First-principles data

## ScLuAs<sub>2</sub>O<sub>8</sub> [#82]
mBEEF results
average volume per atom: 10.9 A^3/atom

## Al<sub>3</sub>Pt<sub>4</sub>La [#166]
HISS results
average volume per atom: 17.6 A^3/atom

## c-Zr<sub>3</sub>N<sub>4</sub> [#220]
GGA-PBEsol results
average volume per atom: 10.8 A^3/atom
expt.: volume = 10.94 Å³/atom (diffraction)

## Cs<sub>3</sub>FrAt<sub>4</sub> [#229]
r2SCANh results
average volume per atom: 52.9 A^3/atom

## Sn2SSe [C2/m]
MACE-MPA-0 (machine-learned potential) results
average volume per atom: 26.4 A^3/atom

## SnSr<sub>2</sub>O<sub>2</sub>SeS [#8]
GGA-PBEsol results
average volume per atom: 20.3 A^3/atom

## SmYO2Br2 [Imma], +0.5% biaxial strain in the (001) plane
r2SCAN+D3(BJ) results
average volume per atom: 20.3 A^3/atom

## HfZn<sub>2</sub>O<sub>4</sub> [#12]
r2SCAN+D3(BJ)-ATM results
average volume per atom: 12.6 A^3/atom

## Mg<sub>3</sub>RbKGeP<sub>4</sub> [#3]
GGA-PBEsol results
average volume per atom: 24.6 A^3/atom

## ordered Ga<sub>0.25</sub>Al<sub>0.75</sub>N [#115], biaxially strained by -1.2% in the (001) plane
GGA-PBEsol results
average volume per atom: 10.6 A^3/atom

## MgHg3S4 [P3m1]
GGA-PBEsol results
average volume per atom: 24.8 A^3/atom

## ordered Mo<sub>0.5</sub>W<sub>2.5</sub>Pt [#12]
GGA-PBEsol results
average volume per atom: 15.5 A^3/atom

## BaO2 [Immm]
r2SCAN+D3(BJ)-ATM results
average volume per atom: 18.1 A^3/atom
expt.: BaO2 (I4/mmm): volume = 16.52 Å³/atom (diffraction)

## SnHfO<sub>4</sub> [#65], biaxially strained by -0.5% in the (001) plane
SevenNet-0 (machine-learned potential) results
average volume per atom: 12.6 A^3/atom

## NiCo<sub>7</sub>Ti<sub>4</sub> [#10]
HSE06 hybrid DFT results
average volume per atom: 11.8 A^3/atom

## Pt<sub>5</sub>TiP [#123]
DFT-LDA results
average volume per atom: 14.8 A^3/atom

## ordered ZnTe<sub>0.75</sub>Se<sub>0.25</sub> [#8]
GGA-PBEsol results
average volume per atom: 31.4 A^3/atom

## MgCl<sub>2</sub> [#122]
PET-OMat-S (machine-learned potential) results
average volume per atom: 33.3 A^3/atom
expt.: MgCl2 (P-3m1): volume = 22.68 Å³/atom (diffraction)

## Rh<sub>2</sub>ScCa [#123]
DFT-LDA results
average volume per atom: 17.1 A^3/atom

## ScAgCuMg [F-43m]
SevenNet-l3i5 (machine-learned potential) results
average volume per atom: 17.8 A^3/atom

## LaBaNO [#160], biaxially strained by +0.5% in the (10-10) plane
AM05 results
average volume per atom: 19.7 A^3/atom

## CsYLuF7 [Amm2]
r2SCAN meta-GGA results
average volume per atom: 17.3 A^3/atom

## GaAlP2 [R-3m], +3% biaxial strain in the (0001) plane
GFN1-xTB (tight binding) results
average volume per atom: 24.1 A^3/atom

## SnSrP [#11]
MACE-MPA-0 (machine-learned potential) results
average volume per atom: 28.5 A^3/atom